Simulation summary

[BEEF-vdW] tetragonal ordered CoGa₀.₅Al₀.₅ in P4/mmm: calculated VBM–CBM gap = 0.00 eV
[r²SCAN] rock-salt hafnium nitride in Fm3̄m, strained +5.4% in shear between [110] and [001] (remark: without LO-TO splitting): highest Γ-point phonon frequency = 498 cm⁻¹
[r²SCAN] chalcopyrite beryllium silicon nitride: average volume per atom = 8.3 Å³ per atom; vs measured: BeSiN2 (Pna21): volume 8.36 Å³/atom (diffraction)
[r²SCAN] monoclinic WSnS₂Te₂ in C2: average volume per atom = 38.0 Å³ per atom
[r²SCAN] Y4AsN3 in Pm-3m: maximum zone-centre vibrational frequency of the computational cell = 350.7 cm⁻¹
[PET-OMat-S (machine-learned potential)] tetragonal Ta₂NbC₃ in P4/nmm: minimum optical phonon frequency ω_min at the Γ point (imaginary modes negative) = 75.89 cm⁻¹
[HSE] monoclinic ordered Rb₀.₂₅K₀.₅Na₀.₂₅I in P2/m: aggregate shear-wave velocity VS = 1.361 km/s, elastic-constant Debye temperature TD = 127.5 K
[GGA-PBEsol] orthorhombic ordered Mn₂Ga₀.₅Al₀.₅ in Cmmm, -3.6% (001) biaxial strain: average volume per atom = 10.7 Å³ per atom